DFT results

formula  space group  system  observed  functional  atomic volume [A^3/atom]
Zr4MoCo  I422  -  -  MS2  20
CuMo7  P4/mmm  -  -  EAM (force field)  15
LaScGeN2O2  P3m1  -  -  r2SCAN  16
CsLi2Br3  P-4m2  -  -  r2SCAN  30
CuNCO  P21/m  +1.5% biaxial strain in the (001) plane  -  r2SCAN+D3(BJ)  13
HfPd2In  P4/mmm  (001) plane strained biaxially by +1.6%  -  r2SCAN  18
NaLaHf2O6  R3  -  -  optB88-vdW  13
TiV5  Cmmm  -  -  r2SCAN  14
Ca4TiRuO8  Cmmm  -  -  MACE-MPA-0 (machine-learned potential)  13
Hf3Zr3PtSb2  P-62m  (11-20) plane strained biaxially by -1%  -  PET-OMat-S (machine-learned potential)  22
Ti2Pd3NiGe3  Amm2  (001) plane strained biaxially by -0.75%  -  PBEsol  15
AuCoO2  P63/mmc  -  -  MS-PBEl  11
Mg2ScSbN4  Pmn21  -  -  r2SCAN  14
CsZnCdBO3Cl2  R3  0.5 GPa  -  HSE06  25
Gd4SnPTe2  P2/m  P2/m-type order, 46% pairs of dissimilar atoms  -  PBEsol  28
AgIn8  I4/mmm  2 GPa  -  r2SCAN  24
InB3N4  Amm2  -  -  MS1  10
AsInPbCl6  P312  -  -  SevenNet-0 (machine-learned potential)  33
KAuF4  P4/mmm  -  KAuF4 (I4/mcm): volume 17.01 Å³/atom (diffraction)  SevenNet-0 (machine-learned potential)  21
YIrAgAl5  C2/m  +2% uniaxial strain along [010]  -  SevenNet-0 (machine-learned potential)  18
In3Al2N4Sb  R3m  -  -  PBEsol  16
Cd2Zn2SeTe3  Fmm2  chemically ordered, Fmm2  -  PET-OMat-S+D3(BJ) (machine-learned potential)  30
Cr4Ga  I4/m  -  -  HSEsol+SOC  11
zinc tin arsenide (ZnSnAs2)  Pmm2  -  ZnSnAs2 (I-42d): volume 25.04 Å³/atom (diffraction)  PBEsol  25